TlBiS2 in R-3m by r2SCAN+rVV10 => incompressibility 49 GPa [experiment: bulk modulus = 37.6 GPa]